Simulation summary

Formula  Space group  Functional  Result  lab value
tetragonal manganese distannide  I4/mcm  vdW-DF3-opt2  unit cell dimension a 6.580 Å; lattice parameter c 5.381 Å  a = 6.659 Å (CuAl2 (C16) type, X-ray diffraction)
iridarsenite (iridium diarsenide)  -  vdW-DF2  unit cell dimension a 6.355 Å; lattice parameter b 6.346 Å; lattice parameter c 6.444 Å; unit-cell angle β 112.49 °  a = 6.055, b = 6.072, c = 6.159 Å (powder, on the paper's own axes)
CeS  Fm-3m  GGA-PBEsol  unit cell dimension a 5.602 Å  a = 5.778 Å
Th3Si2  P4/mbm  rVV10  unit cell dimension a 7.928 Å; lattice parameter c 4.193 Å  a = 7.841, c = 4.166 Å (tetragonal)